Calculated properties

We ran r2SCAN+rVV10 on C₇H₉BrClNO₄ [P1̄, #2] and found that its average volume per atom is 10.6 A^3/atom. Measurements on C7H9BrClNO4 (P-1) find a volume of 11.36 Å³/atom (298 K, diffraction).
We ran r²SCAN on ScHfZr2N [P4/mmm] and found that its average volume per atom is 18.8 A^3/atom.
We ran r²SCAN on CoSn₆Yb₃ [Cmcm, #63] and found that its average volume per atom is 24.2 A^3/atom.
We ran r²SCAN on Ba3InGaSn2 [Imm2] and found that its average volume per atom is 36.8 A^3/atom.
We ran r²SCAN on Mn₈Nb₃Ru [P3m1, #156] and found that its average volume per atom is 14.3 A^3/atom.
When Ni5Rh5Pt2 [C2/m] is calculated with r²SCAN, the average volume per atom is 12.9 A^3/atom.
When C₆H₅BrN₂ [P2₁/c, #14] is calculated with r2SCAN+rVV10, the average volume per atom is 11.8 A^3/atom. In the lab, C6H5BrN2 (P21/c) shows a volume of 12.28 Å³/atom (173 K, diffraction).
We ran r²SCAN on AgIn₂Zr₂ [C2/m, #12] and found that its average volume per atom is 21.3 A^3/atom.
We ran r²SCAN on PPd₂SiYb [I4mm, #107] and found that its average volume per atom is 16.6 A^3/atom.
We ran r²SCAN on Ca₂Sr₁₃ [P1̄, #2] and found that its average volume per atom is 54.8 A^3/atom.
When Cr₂MnO₈Sr [P3̄m1, #164] is calculated with r2SCAN+U, the average volume per atom is 14.9 A^3/atom.
We ran r2SCAN+rVV10 on Cl₃NaPb [Cmcm, #63] and found that its average volume per atom is 26.6 A^3/atom.
We ran r²SCAN on CoGa₂Nb₆ [P6̄2m, #189] and found that its average volume per atom is 16.6 A^3/atom.
We ran r2SCAN+rVV10 on TlIrO3 [R-3] and found that its average volume per atom is 15.4 A^3/atom.
When PdRh₅V₃ [P6₃/mcm, #193] is calculated with r²SCAN, the average volume per atom is 13.8 A^3/atom.
We ran r²SCAN on O₈P₂RuSr [C2/m, #12] and found that its average volume per atom is 12.8 A^3/atom.